Simulation summary

compound; space group; system; theory; remark; result; experiment
Pt7Rh3; #156; -; PBEsol; -; "calculated density 18.95 g/cc; average nearest-neighbor distance 2.700 angstrom; lattice parameter a 2.716 angstrom; c-axis lattice parameter 22.96 angstrom; average Pt-site bond length (12 nearest neighbors) 2.764 angstrom"; -
Sb7Sn; #160; -; PBE; without LO-TO splitting; maximum zone-center phonon frequency (no LO-TO splitting) 143 1/cm; -
LiAgC12; P6/mmm; -; PBE; -; "calculated density 2.325 g/cc; average nearest-neighbor distance 1.692 angstrom; lattice parameter a 4.287 angstrom"; -
PbCdSe2; P-6m2; on the lattice of PbZnSe2; PBE; -; DOS within ~0.2 eV of EF 0.388 states/eV per atom; -
Bi2HgPb; #156; -; PBEsol; doubtful; Fermi-surface average of vF 4.139 10⁵ m/s; -
MgScAlO4; R3m; +1.6% uniaxial strain along [11-20], other dimensions held; SevenNet-l3i5 (machine-learned potential); -; "strain-induced change in total energy 2.173 meV per atom; uniaxial stress (+ tensile, − compressive) 3.888 GPa"; -
ClMn2P; #156; ferromagnetic order; HSE06; -; computed energy gap 0.00 eV; -
vanadium pentoxide (V2O5); #12; constrained to the Ta2O5 lattice; PET-OMat-S (machine-learned potential); -; lowest optical-branch frequency at the BZ center (negative for an imaginary mode) -151.0 1/cm; -
cubic BaSnO3; Pm-3m; started as Amm2; PBEsol; -; volume 14.1 A^3/atom; volume = 13.87 Å³/atom (diffraction)
Ba3O9Ti2Zr; #25; sheared by +2.25% between the [100] and [010] axes; PW91; doubtful: the cell may not be fully relaxed; computed smallest direct gap 2.494 eV; -
ZnTe; P6422; -; r2SCAN; -; volume 25.7 A^3/atom; ZnTe (F-43m): volume = 28.08 Å³/atom (diffraction)
zirconium tetrachloride (ZrCl4); #13; -; PBE+D3(BJ); without LO-TO splitting; maximum zone-center phonon frequency (no LO-TO splitting) 396 1/cm; -
Al4NiPt; #97; -; MACE-MPA-0 (machine-learned potential); -; "elastic stiffness constant C44 42.19 GPa; Poisson's ratio from the Hill-averaged bulk and shear moduli 0.329; polycrystalline longitudinal elastic wave velocity vl 5.594 km s⁻¹; vt (polycrystal) 2.825 km s⁻¹; Debye temperature derived from elastic moduli 380.5 K"; -
monoclinic indium monoselenide; -; -; r²SCAN+D3(BJ); -; lowest optical-branch frequency at the BZ center (negative for an imaginary mode) 62.25 1/cm; -
GeBi2Te4; -; sheet, -1% biaxial strain in its plane; r2SCAN; doubtful; valence band maximum below the vacuum level 5.22 eV; -
PbHgTe2; P3m1; -; PBE+D3; doubtful: the gap is so narrow that the bands may be inverted; electron band mass 0.27 m_e; -
TiTaVSi6; P2; -2% biaxial strain in the (001) plane; r2SCAN; -; "lattice parameter a 4.569 angstrom; b 6.350 angstrom; c-axis lattice parameter 4.692 angstrom; calculated density 6.248 g/cc; average nearest-neighbor distance 2.473 angstrom; minimum distance from Ta to its nearest neighbors 2.554 angstrom"; -
w-BN; P63mc; -2.4% uniaxial strain along [11-20], other dimensions held; PBE; without LO-TO splitting; maximum zone-center phonon frequency (no LO-TO splitting) 1129 1/cm; unstrained BN (hexagonal, AA' stacking, P63/mmc): highest zone-centre phonon = 1366 cm⁻¹ (Raman spectroscopy)
Co5NiPd; #8; +2% biaxial strain parallel to (001); PBE; -; net magnetization 1.36 μB/atom; -
S3Se5W4; #156; +2.25% strain along the [0001] axis, no transverse cell relaxation; HSE06@PBE; -; computed smallest direct gap 1.418 eV; -
CuPt-ordered AsGa2Sb; #160; -; PBE; -; "lattice parameter a 4.240 angstrom; c-axis lattice parameter 20.78 angstrom; calculated density 5.175 g/cc; average nearest-neighbor distance 2.549 angstrom; minimum distance from Ga to its nearest neighbors 2.498 angstrom; distance from Ga to its farthest first-shell neighbor 2.688 angstrom"; -
CoCuHg4Zn4; #35; [100] axis strained uniaxially by -2.4%; PBE; -; volume 20.5 A^3/atom; -
Al4Ni3Pt; #123; +2.4% biaxial strain parallel to (001); LDA; -; electronic DOS g(EF) 0.380 states/eV per atom; -
CuMn2NiSb2; #160; -; PBE; -; net magnetization 1.45 μB/atom; -